Computed values

1. Cs2 O2 Pb1 (P-1): r2SCANh atomic volume 28.7 A^3/atom
2. Au2HgIn2Sn (P-4m2): DFT (r2SCAN) atomic volume 24.0 A^3/atom
3. C1 N1 Ti4 (P21/c): r2SCAN+rVV10 atomic volume 12.6 A^3/atom
4. As1 In1 Se1 (Pnma): rev-vdW-DF2 atomic volume 26.8 A^3/atom
5. La1 P1 Pd1 (P63/mmc): DFT (r2SCAN) atomic volume 21.1 A^3/atom
6. C1 In6 V10 (P-31m): DFT (r2SCAN) atomic volume 16.9 A^3/atom
7. Ba1 O8 P2 Zn2 (P21/c): DFT (r2SCAN) atomic volume 14.8 A^3/atom; vs measured: volume 14.78 Å³/atom (diffraction)
8. Ta5NbC6 (C2/m): DFT (r2SCAN) atomic volume 11.1 A^3/atom